[r2SCAN] In6PAs4Sb (Pm): a = 7.535 Å, unit-cell edge length b = 4.348 Å, cell parameter along the c axis = 10.66 Å, crystal density = 5.427 g cm⁻³, ⟨d_NN⟩ = 2.631 Å, cell angle beta (conventional cell) = 90.05 °
[PET-MAD-S 1.6 (machine-learned potential)] IrO2 (P42/mnm), +2% biaxial strain in the (110) plane: energy difference ΔE with respect to the unstrained lattice = 17.61 meV atom⁻¹, half-trace of the in-plane stress tensor (compression negative) = 12.07 GPa
[PBEsol] CdIn2SnSb4 (Cm, no. 8), -0.75% biaxial strain in the (001) plane: calculated energy gap = 0.00 eV
[GFN1-xTB (tight binding)] 3R-WS2 (R3m) (remark: without LO-TO splitting): top zone-centre optical mode = 445 cm^-1 [measured: WS2 (P63/mmc): highest zone-centre phonon 438 cm⁻¹ (at 300 K, by infrared reflectance, on a pressed pellet)]
[PBEsol] stannite-type Cu2CdSiTe4, at 2 GPa: relative volume variation = -3.192 %
[PBEsol] Co2Ni3Si10 (I4/mmm, no. 139): density of states within about 0.4 eV of the Fermi energy = 0.181 states/eV per atom
[PBE] GeZr3O8 (C222, no. 21), on the lattice of HfZr3O8: frequency of the lowest Γ-point optical mode (negative values denote imaginary frequencies) = 115.1 cm^-1
[PET-OMat-S (machine-learned potential)] Sr2MnVO6 (P4/mmm, no. 123): shear modulus (VRH average) = 61.71 GPa, Young's modulus E in the Hill approximation = 155.7 GPa
[LDA] B2 AuZn, +3% shear strain between [001] and [110]: density of states within about 0.2 eV of the Fermi energy = 0.229 states/eV per atom, Fermi-surface average of v_F = 15.23 10⁵ m/s, energy difference ΔE with respect to the unstrained lattice = 2.860 meV atom⁻¹, shear stress σ_s = 1.933 GPa
[PBE] BaNbAsO6 (P312, no. 149): second-order elastic constant C13 = 47.31 GPa, second-order elastic constant C33 = 107.5 GPa, second-order elastic constant C44 = 30.87 GPa, ν_H = 0.321, longitudinal sound velocity v_l (polycrystalline) = 5.415 km s⁻¹, transverse sound velocity v_t of the polycrystalline aggregate = 2.780 km s⁻¹
[RPBE] Mn2Fe2PtNi5 (P4mm), +1% uniaxial strain along [001], other dimensions held: magnetization M = 1.62 μ_B/atom
[PBE] Ba4CoPd4Si5 (Cmcm): formation energy per atom = -0.53 eV atom⁻¹
[PET-MAD-S 1.6 (machine-learned potential)] InGaAs2 (P3m1, no. 156): formation energy per atom = -0.37 eV atom⁻¹
[PBEsol] Ba2NiMoSe6 (Fm-3m), at 6 GPa: a = 9.618 Å, crystal density = 6.743 g cm⁻³, ⟨d_NN⟩ = 2.567 Å, shortest Mo–neighbor distance in the first coordination shell = 2.466 Å, longest Mo bond length in the first coordination shell = 2.466 Å, relative volume variation = -6.946 %
[SevenNet-l3i5 (machine-learned potential)] AuScF4 (R-3m, no. 166): volume = 13.9 Å³ per atom
[PBE] Ti2TaPd3Ge3 (Amm2, no. 38), -1.5% biaxial strain in the (100) plane: volume = 15.7 Å³ per atom